{"compound": "Cd₂Zn₄NiFe", "space_group": "P4/mmm, tetragonal", "method": "PBEsol+SOC", "magnetic moment [μ_B/atom]": 0.27}
{"compound": "Ni₂Mn₂Pt", "space_group": "P4/m, tetragonal", "system": "1/1 superlattice", "method": "DFT-PBEsol", "magnetic moment [μ_B/atom]": 1.66}
{"compound": "Nd₂O₃", "space_group": "P-3m1, trigonal", "method": "PBEsol+SOC", "magnetic moment [μ_B/atom]": 1.18}
{"compound": "Sc₂Fe₆N", "space_group": "P4/mmm, tetragonal", "method": "DFT-r2SCAN", "magnetic moment [μ_B/atom]": 1.29}
{"compound": "Hf2Zr2MnFe3", "space_group": "P4mm", "system": "2 + 2 superlattice", "method": "DFT-HSE06", "magnetic moment [μ_B/atom]": 0.60}
{"compound": "AlNiPdPt", "space_group": "Pmmm, orthorhombic", "method": "OFR2", "magnetic moment [μ_B/atom]": 0.16}
{"compound": "Pt2CoNi2Al3", "space_group": "R3m", "method": "vdW-DF-cx", "magnetic moment [μ_B/atom]": 0.16}
{"compound": "V6GaNi", "space_group": "Pm-3", "system": "1 + 1 superlattice", "method": "DFT (LDA)", "magnetic moment [μ_B/atom]": 0.00}
{"compound": "WPt2Co", "space_group": "Ama2", "method": "optPBE-vdW", "magnetic moment [μ_B/atom]": 0.17}
{"compound": "VSeS", "space_group": "P3m1, trigonal", "system": "3/3 superlattice", "method": "HSE06+D3(BJ)", "magnetic moment [μ_B/atom]": 0.37}
{"compound": "AgCuPd₄Fe₂", "space_group": "P4/mmm, tetragonal", "system": "2/2 superlattice", "method": "DFT-PBEsol", "magnetic moment [μ_B/atom]": 0.88}
{"compound": "MnFe2Ge", "space_group": "P4/mmm", "method": "AM05", "magnetic moment [μ_B/atom]": 1.55, "measured": "MnFe2Ge (alloy, P63/mmc): saturation moment per atom 1.375 μB (saturation magnetization)"}